CoPtPdMn (Pmmm) / DFT (PBE) / volume: 13.9 Å³ per atom
Ge3SiO8 (C2/m), +0.75% uniaxial strain along [100] / rigid-ion Morse (force field) / volume: 9.2 Å³ per atom
AlB2-type TiB2 (P6/mmm), -1% biaxial strain in the (11-20) plane / DFT (PBEsol) / volume: 8.2 Å³ per atom; vs lab value: unstrained TiB2 (P6/mmm): volume 8.59 Å³/atom (diffraction)
titanium monocarbide (P63/mmc, #194) / GFN1-xTB (tight binding) / volume: 11.6 Å³ per atom; vs lab value: TiC (Fm-3m): volume 10.13 Å³/atom (diffraction)
Ru4GeSi (P-6m2, #187), at 6 gigapascals / DFT (PBEsol) / volume: 13.1 Å³ per atom
B2 CoFe (Pm-3m, #221) / SevenNet-l3i5 (machine-learned potential) / volume: 11.5 Å³ per atom; vs lab value: volume 11.66 Å³/atom (diffraction)
W2S3Te (Imm2, #44) / PBE+D3(BJ) / volume: 19.3 Å³ per atom
Pd2FeCo (Pmm2, #25) / DFT (PBE) / volume: 13.6 Å³ per atom
BiSbSTe2 (R3m, #160) / PBE+D3(BJ) / volume: 29.6 Å³ per atom
TiTaMo6 (P4/mmm, #123) / DFT (PBE) / volume: 16.0 Å³ per atom
TiCr2Ge6 (C222, #21) / DFT (PBE) / volume: 14.9 Å³ per atom
PtPdAu2 (P2/m, #10) / EAM (force field) / volume: 15.8 Å³ per atom
In3AsSb2 (I4/mmm, #139), biaxial ε∥ = -3%, (001) plane / SevenNet-0 (machine-learned potential) / volume: 26.5 Å³ per atom
RuCoNi2Si8 (R3m, #160), at 8 gigapascals / GFN1-xTB (tight binding) / volume: 14.1 Å³ per atom
Ga2PAs (P-4m2, #115) / PET-MAD-S 1.6+D3(BJ) (machine-learned potential) / volume: 21.1 Å³ per atom
Ti3V2N5 (R-3m), +3% uniaxial strain along [0001] / r2SCAN meta-GGA / volume: 9.3 Å³ per atom
TiNbRu4Al2 (P4/mmm), +1% biaxial strain in the (001) plane / PET-OMAD-S (machine-learned potential) / volume: 14.2 Å³ per atom
Cr3Si-type Mo3Pt / DFT (PBE) / volume: 15.7 Å³ per atom; vs lab value: volume 15.50 Å³/atom (diffraction)
CuGaW2O8 (P2), -1.2% uniaxial strain along [001] / r2SCAN meta-GGA / volume: 10.6 Å³ per atom
GeSi2O6 (C222), -0.75% biaxial strain in the (001) plane / DFT-LDA / volume: 14.0 Å³ per atom
Bi2Te3 (R-3m) / vdW-DF-C09 / volume: 34.5 Å³ per atom; vs lab value: volume 33.95 Å³/atom (diffraction)
Al2PSb (P3m1, #156), -1.5% strain applied along the [11-20] axis / DFT (PBEsol) / volume: 24.3 Å³ per atom
Li2IrO3 (C2/m), +3% uniaxial strain along [001] / vdW-DF-cx / volume: 13.1 Å³ per atom
Ba3TaTi2O9 (P4/mmm, #123) / DFT (PBE) / volume: 13.6 Å³ per atom
SnGeS2 (Cm, #8) / PW91 / volume: 23.1 Å³ per atom
Co5Pt2Cu (P3m1), +1% biaxial strain in the (0001) plane / DFT (PBEsol) / volume: 12.1 Å³ per atom
corundum-type gallia / PET-OMat-S (machine-learned potential) / volume: 10.1 Å³ per atom; vs lab value: Ga2O3 (C2/m): volume 10.44 Å³/atom (273 K, diffraction)
InGaN2 (P3m1, #156) / DFT (PBE) / volume: 14.1 Å³ per atom
PbCdSnTe3 (Cm, #8) / DFT (PBEsol) / volume: 30.5 Å³ per atom
Sn2Si2CGe3 (R3m, #160), at 3 gigapascals / DFT (PBEsol) / volume: 20.9 Å³ per atom
Sb2B3As5 (Fmm2, #42), at 0.5 gigapascals / rev-vdW-DF2 / volume: 19.2 Å³ per atom
GeHfO3 (Pm-3m, #221) / DFT (PBE) / volume: 13.6 Å³ per atom